Computed values

N3 Nb1 Zr2 in P3̄m1; LAK; electronic density of states near the Fermi level (within about 0.4 eV): 0.368 states/eV per atom
C5 Nb1 Ta2 Ti2 in Cm; PBE; electronic density of states near the Fermi level (within about 0.4 eV): 0.313 states/eV per atom
ordered Sn₀.₅Ge₀.₂₅Si₀.₂₅ in P3m1, phosphorus replacing silicon (next to 4 Sn), 1-in-8 replacement; LDA; electronic density of states near the Fermi level (within about 0.4 eV): 0.184 states/eV per atom
Mn1 Nb1 P1 in Pnma; LDA (VWN); electronic density of states near the Fermi level (within about 0.4 eV): 0.879 states/eV per atom; spin polarisation near the Fermi level: -30.87 %; largest local spin magnetic moment μ_spin: 0.827 μB; vs experiment: ordered moment 1.2 μB (orthorhombic Pnma, for Mn, earlier magnetic structure determination)
cubic ReO3 in Pm-3m, Ta substituting for Re, 25% Ta; rSCAN (remark: doubtful); electronic density of states near the Fermi level (within about 0.4 eV): 0.195 states/eV per atom
ordered Hf₁.₅Zr₀.₅NbN₃ in P3m1; PBE; electronic density of states near the Fermi level (within about 0.4 eV): 0.345 states/eV per atom
FeB-type titanium monosilicide in Pnma, scandium replacing titanium, 25% Sc doping; optB88-vdW; electronic density of states near the Fermi level (within about 0.4 eV): 0.515 states/eV per atom
Ge5 Sn1 in I4̄m2, antimony replacing tin, 1-in-5 replacement; PBEsol (remark: doubtful); electronic density of states near the Fermi level (within about 0.4 eV): 0.130 states/eV per atom